DFT results

r2SCAN+rVV10 gives tetragonal Er5Tl3 (1 1 2) (I4/mcm) a surface energy of 1.25 J/m^2.
the study of adsorption in HSE06 (starting from r2SCAN's structures) gives the (010) surface of ThAuAl2 (Cmcm) a COOH adsorption energy (HSE06) of -1.25 eV, a HCOO adsorption energy (HSE06) of -2.71 eV and a HSE06-calculated ΔΔE_ads(COOH − HCOO) of 1.455 eV.
r2SCAN gives Pd (3 3 1) a work function Φ of 4.87 eV. In the lab, Pd (fcc, Fm-3m) shows a work function of 5.12 eV.
r2SCAN+rVV10 predicts that orthorhombic CuGeON (Pmc21) has a V/N of 12.9 Å^3/atom.
r2SCAN predicts that the (0001) surface of Mg2PtAl (P63/mmc) has a work function Φ of 3.06 eV.
r2SCAN+rVV10 predicts that rhombohedral Hf3N (R-3c) has a theoretical density of 13.28 g cm⁻³, an E_coh of 7.28 eV per atom and a DOS at the Fermi level of 0.652 per eV per atom.
r2SCAN gives SnSi23 (Pm-3n) a V/N of 22.1 Å^3/atom.
r2SCAN+rVV10 predicts that orthorhombic CuAlTeS (I212121) has a calculated band gap of 1.15 eV.
the study of a defect (r2SCAN, against HSE06's band edges) gives interstitial Na in orthorhombic ZrSnO4 (Cmmm) a ΔEf of the defect at midgap under optimal growth conditions for its formation of 0.98 eV and an interstitial formation energy at mid-gap (elemental reference) of -0.59 eV.
r2SCAN predicts that MgCoNi (Amm2) has an incompressibility of 128 GPa.
DD-r2SCANH with spin-orbit coupling predicts that triclinic BaGa2GeS6 (P1) has a calculated band gap of 4.38 eV. As measured, BaGa2GeS6 (trigonal, R3) has a band gap of 3.26 eV.
r2SCAN+rVV10 predicts that tetragonal ordered InSb0.5P0.5 (P-4m2) has a V/N of 29.8 Å^3/atom.
r2SCAN gives cubic MoOsBe4 (F-43m) a shear modulus μ of 167 GPa and a Young's modulus E of 405 GPa.
r2SCAN gives monoclinic Zr4C3O (C2/m) a ΔHf of -1.53 eV per atom.
r2SCAN+U predicts that Cr(SO4)F (C2/c) has a magnetic moment of 0.00 μ_B/atom.
r2SCAN predicts that cubic CdSe (0 0 1) (F-43m) has a VBM depth below vacuum of 5.82 eV. As measured, CdSe (P63mc) has an ionisation energy of 6.65 eV.
r2SCAN gives monoclinic Zr4Zn2S (C2/m) a V/N of 19.4 Å^3/atom.
r2SCAN predicts that orthorhombic CaCuSi3 (Cmmm) has a theoretical density of 3.62 g cm⁻³, an energy above the lowest-energy combination of other phases of 89 meV/atom, an E_coh of 4.28 eV per atom and a DOS at the Fermi level of 0.26 per eV per atom.
r2SCAN predicts that rhombohedral Nb3C2 (R-3m) has a theoretical density of 7.74 g cm⁻³, an energy above the lowest-energy combination of other phases of 15 meV/atom, an E_coh of 7.53 eV per atom and a DOS at the Fermi level of 0.34 per eV per atom.
r2SCAN predicts that cubic Ti3NbN4 (Pm-3m) has a surface energy of the most stable facet and termination of 1.43 J/m^2 and a work function Φ for the most stable facet and termination of 2.75 eV.
r2SCAN predicts that rhombohedral ordered SrSe0.5S0.5 (R-3m) has an elongation of the equilibrium morphology of 1, a flatness of the crystal's equilibrium form of 1, a largest {hkl} Wulff area fraction of 100 %, an average surface energy of the equilibrium crystal shape of 0.43 J/m^2 and a Wadell sphericity of the Wulff polyhedron of 0.81.
r2SCAN predicts that BaRhSb2 (Cmcm) has a shear modulus μ of 29 GPa and a Young's modulus E of 77 GPa.
a Pourbaix diagram (r2SCAN, with tabulated energies of ions and oxides) gives monoclinic Lu2Ge2O7 (C2/m) (pH: 7) a Pourbaix decomposition energy at pH 7 and 1.23 V of 0.03 eV per atom, a fraction of non-O, non-H atoms dissolved or released as gas at pH 7 and 1.23 V of 100 % and a volume ratio of oxygen-containing solid products to the parent phase at pH 7 and 1.23 V of 0.0.
r2SCAN+rVV10 predicts that monoclinic Ag2HgSiTe2Se2 (C2) has a theoretical density of 6.44 g cm⁻³, an energy above the lowest-energy combination of other phases of 67 meV/atom and an E_coh of 2.98 eV per atom.